Calculated properties

crystal	symmetry	measured	functional	mean atomic volume [A^3/atom]
LiCuTe	P4/nmm, No. 129	-	r2SCAN+rVV10	20.3
copper(II) pyrophosphate	C2/c, No. 15	Cu2P2O7 (C2/m): volume 10.91 Å³/atom (diffraction)	r2SCAN+rVV10	11.4
ZrSe4	P-3m1, No. 164	-	r2SCAN+rVV10	27.6
GeMoO5	Cc, No. 9	-	r2SCAN+rVV10	10.8
Pb5HfO8	P2/m, No. 10	-	r2SCAN+rVV10	17.9
CuSnP	Pnma	-	r2SCAN+rVV10	19.6
MgBe2S3	Cc, No. 9	-	r²SCAN	16.9
GeS3	P212121, No. 19	-	r²SCAN	25.1
Mn3Sb2	P42/mcm, No. 132	-	r²SCAN	25.0
ZrTi2C	P63/mmc, No. 194	-	r²SCAN	15.6
YMgCu4	Cmmm, No. 65	-	r²SCAN	15.9
NiBTe3	P-31c, No. 163	-	r2SCAN+rVV10	21.7